Calculated properties

Crystal, Space group, Case, expt., Theory, Remark, Result
TaVCr4Ga2, "I4/mmm, no. 139", -, -, MACE-MPA-0 (machine-learned potential), -, modulus of rigidity (Hill average) 90.48 GPa; isotropic Young's modulus in the Voigt–Reuss–Hill (VRH) scheme 231.5 GPa; c11 294.0 GPa; c12 102.5 GPa; c13 127.9 GPa; c33 269.7 GPa
Li2AcBS4, "I-42m, no. 121", -, -, AK13, -, average high-frequency dielectric constant 4.661; directionally averaged long-wavelength refractive index 2.159; Δn (n_e − n_o) 0.052
B2AsP, "P-4m2, no. 115", "SL with (m, n) = (3, 3)", -, CHGNet 0.3.0 (machine-learned potential), -, volume 12.8 A^3/atom
Al2PSb, Pmc21, +1% biaxial strain in the (001) plane, -, PBE0, -, computed min. direct gap 2.088 eV
Pt3Zn2Sb, "P-3m1, no. 164", -, -, HSE06, doubtful: it relaxed to a cell whose proportions differ from the given one's by over 8%, lowest q = 0 optical phonon frequency ν_opt (minus sign if imaginary) 48.99 cm^-1
Sr2GeSe4, "Ama2, no. 40", -0.75% biaxial strain parallel to (001), "Sr2GeSe4 (Ama2): a = 10.284, b = 10.543, c = 7.411 Å (diffraction, on the paper's own axes); unstrained Sr2GeSe4 (orthorhombic, Ama2): density 4.66 g/cm³ (calculated from lattice parameters)", r2SCAN, -, unit cell dimension a 10.28 Å; b lattice parameter 10.58 Å; c-axis length 7.497 Å; crystal density 4.589 g/cm^3; mean NN distance 2.554 Å; smallest first-neighbour distance of selenium 2.362 Å
Ca2FeO3, "P-3m1, no. 164", -, -, PBEsol+DMFT, -, largest persistent d-electron local moment in the paramagnet 3.879 μ_B; maximum equal-time d-shell moment 3.897 μ_B
CsY2TlSe4, P-6m2, -, -, MACE-MPA-0 (machine-learned potential), -, formation energy per atom -1.57 eV per atom
ReAlSi, "I4mm, no. 107", -, -, r2SCAN, without LO-TO splitting, highest optical phonon frequency at Γ 482 cm^-1
BeZn4Se2Te3, "Cm, no. 8", -, -, r²SCAN+rVV10, -, formation energy per atom -0.62 eV per atom
ReSSe, "P3m1, no. 156", -, -, LDA, -, D(E) averaged from about 0.4 eV below to about 0.4 eV above E_F 0.907 states/eV per atom
Nb6IrNi, Pm-3, -, -, AM05, -, D(E) averaged from about 0.2 eV below to about 0.2 eV above E_F 0.811 states/eV per atom